{"compound": "ordered Al₀.₅In₁.₅NP", "space_group": "Cm", "method": "PET-OMat-S (machine-learned potential)", "formation energy [eV atom⁻¹]": -0.2}
{"compound": "ordered Hf₀.₅Zr₀.₅Cl₄", "space_group": "P2", "method": "PET-OMAD-S+D3(BJ) (machine-learned potential)", "formation energy [eV atom⁻¹]": -1.9}
{"compound": "TaBaSbO₆", "space_group": "P312", "method": "DFT-PBE", "remark": "doubtful: it includes the strain energy of another functional's geometry", "formation energy [eV atom⁻¹]": -2.4}
{"compound": "Sn₂CoMn", "space_group": "Fm3̄m", "method": "DFT-PBEsol", "remark": "not the ground state", "formation energy [eV atom⁻¹]": 0.2}
{"compound": "BiTeCl", "space_group": "P6₃mc", "method": "r2SCAN+rVV10", "formation energy [eV atom⁻¹]": -0.7, "lab value": "formation enthalpy -165.2 kJ/mol (298 K, from decomposition vapour pressure data)"}
{"compound": "ordered InP₀.₅Sb₀.₅", "space_group": "P3m1", "method": "PET-OMAD-S+D3(BJ) (machine-learned potential)", "formation energy [eV atom⁻¹]": 0.0}
{"compound": "dolomite-type BaB₂TiO₆", "method": "DFT-r2SCAN", "remark": "doubtful: it includes the strain energy of another functional's geometry", "formation energy [eV atom⁻¹]": -3.1}
{"compound": "Ni2P2S3Te3", "space_group": "Cm", "method": "rev-vdW-DF2", "formation energy [eV atom⁻¹]": -0.1}
{"compound": "ordered Sc₀.₇₅In₀.₂₅N", "space_group": "C2/m", "method": "DFT-PBE", "remark": "doubtful: it includes the strain energy of another functional's geometry", "formation energy [eV atom⁻¹]": -1.4}
{"compound": "AlLuO₃", "space_group": "R3̄c", "method": "DFT-PBEsol", "remark": "doubtful", "formation energy [eV atom⁻¹]": -3.5}
{"compound": "ordered In₀.₅Ga₀.₅As", "space_group": "Pmc2₁", "method": "DFT-PBE", "formation energy [eV atom⁻¹]": -0.3}
{"compound": "RuNi₃Si₈", "space_group": "Pm3̄m", "method": "DFT-r2SCAN", "remark": "doubtful: it includes the strain energy of another functional's geometry", "formation energy [eV atom⁻¹]": -0.4}
{"compound": "WVS2Se2", "space_group": "P3m1", "method": "r2SCAN+D3(BJ)", "formation energy [eV atom⁻¹]": -0.9}
{"compound": "ordered Ge₀.₅Si₀.₅O₂", "space_group": "P2₁", "method": "DFT-PBE", "formation energy [eV atom⁻¹]": -2.2}
{"compound": "TiZr₂Pb₃O₉", "space_group": "P3m1", "method": "SevenNet-0 (machine-learned potential)", "formation energy [eV atom⁻¹]": -2.4}
{"compound": "ordered AlSb₀.₅As₀.₂₅P₀.₂₅", "space_group": "P4̄2m", "method": "DFT-PBEsol", "remark": "doubtful: it includes the strain energy of another functional's geometry", "formation energy [eV atom⁻¹]": -0.3}
{"compound": "BiSrBa", "space_group": "I4/mmm", "method": "DFT (LDA)", "remark": "doubtful: it includes the strain energy of another functional's geometry", "formation energy [eV atom⁻¹]": -0.9}
{"compound": "TiCs₂Cl₄Br₂", "space_group": "Imm2", "method": "SevenNet-0+D3(BJ) (machine-learned potential)", "formation energy [eV atom⁻¹]": -2.0}
{"compound": "Na3Li3Bi2", "space_group": "P-6m2", "method": "DFT-PBE", "formation energy [eV atom⁻¹]": -0.4}
{"compound": "VPBr", "space_group": "P6₃mc", "system": "two-dimensional (2D) nanosheet, 1 layer", "method": "DFT (LDA)", "remark": "doubtful: it includes the strain energy of another functional's geometry", "formation energy [eV atom⁻¹]": -0.5}
{"compound": "ordered CdIn₀.₅Ga₁.₅S₄", "space_group": "C2", "method": "r2SCAN+D3(BJ)", "remark": "doubtful: it includes the strain energy of another functional's geometry", "formation energy [eV atom⁻¹]": -0.9}
{"compound": "ordered Cs₂Hf₀.₅Zr₀.₅I₄Br₂", "space_group": "C2/m", "method": "DFT-PBE", "remark": "doubtful: it includes the strain energy of another functional's geometry", "formation energy [eV atom⁻¹]": -1.8}
{"compound": "Mo2Co2Ni", "space_group": "I4/mmm", "method": "DFT (LDA)", "remark": "doubtful: it includes the strain energy of another functional's geometry", "formation energy [eV atom⁻¹]": 0.1}
{"compound": "Nb₃AsP₂", "space_group": "Imm2", "method": "DFT-PBE", "formation energy [eV atom⁻¹]": -0.9}
{"compound": "TaSe₄", "space_group": "P4/mcc", "method": "DFT-r2SCAN", "remark": "doubtful: it includes the strain energy of another functional's geometry", "formation energy [eV atom⁻¹]": -0.5}
{"compound": "ThCr2Si2-type Fe₂BaAs₂", "method": "DFT-PBEsol", "formation energy [eV atom⁻¹]": -0.6}
{"compound": "AgSc₂NaO₄", "space_group": "C2/m", "method": "MACE-MPA-0+D3(BJ) (machine-learned potential)", "formation energy [eV atom⁻¹]": -2.7}
{"compound": "MgHgCd2Te4", "space_group": "I-4", "method": "MACE-MPA-0 (machine-learned potential)", "formation energy [eV atom⁻¹]": -0.5}
{"compound": "ordered Sc₀.₇₅Al₀.₂₅N", "space_group": "Pmmm", "method": "DFT (LDA)", "remark": "doubtful: it includes the strain energy of another functional's geometry", "formation energy [eV atom⁻¹]": -2.0}
{"compound": "ordered MoGe₀.₅Si₁.₅", "space_group": "Amm2", "method": "DFT-PBE", "remark": "doubtful: it includes the strain energy of another functional's geometry", "formation energy [eV atom⁻¹]": -0.4}
{"compound": "ordered Sn₀.₅Ge₀.₅Sb₂Te₄", "space_group": "C2/m", "system": "two-dimensional (2D) nanosheet, 1 layer", "method": "DFT (LDA)", "remark": "doubtful: it includes the strain energy of another functional's geometry", "formation energy [eV atom⁻¹]": -0.1}
{"compound": "ordered AgSbSe₁.₇₅S₀.₂₅", "space_group": "R3m", "method": "r2SCAN+D3(BJ)", "remark": "doubtful: it includes the strain energy of another functional's geometry", "formation energy [eV atom⁻¹]": -0.2}